First-principles data

We ran LDA on a (1 0 0)-oriented surface of Pd$_2$InAs (Pmn2$_1$) (t$_{film}$ = 5.3 Å) and found that its work function Φ is 4.72 eV.

We ran GGA-PBEsol on wurtzite CdSe (P6$_3$mc) and found that its E$_f$ is -0.57 eV atom⁻¹. As measured, CdSe (P63mc) has a formation enthalpy of -136.4 kJ/mol (α, 298.15 K, emf).

We ran MACE-MPA-0 (machine-learned potential) on a (1 1 0)-oriented surface of WMoN (Imma) (t$_{film}$ = 5.9 Å) and found that its E$_{surf}$ is 2.36 J m-2.

We ran GGA-PBEsol on Rb4Cl3F (Pm-3m) (remark: doubtful: the cell and its end members may not have kept one structure) and found that its alloy formation enthalpy from the Fm$\bar{3}$m parent compounds RbF and RbCl is 59.84 meV atom⁻¹.

We ran r²SCAN+D4 on a (0 0 1)-oriented surface of SrSi$_2$ (P4$_3$32) (t$_{film}$ = 8.1 Å) and found that its work function Φ is 3.60 eV.

We ran PBEsol+D3 on an ultrathin sheet of 2H-GaS (1L) and found that its ionization potential is 6.28 eV. As measured, GaS (P63/mmc) has an ionisation energy of 6.5 eV (ultraviolet photoemission in ultrahigh vacuum).

When RhPtNiAl$_3$ (Amm2) is calculated with MACE-MPA-0 (machine-learned potential), the E$_f$ is -0.89 eV atom⁻¹.

We ran PET-OMat-S (machine-learned potential) on Mo on the Ti site in ZrTi$_4$N$_5$ (I4/m) (1 in every 16 substituted) and found that its ΔE$_{sub}$ is 2.82 eV.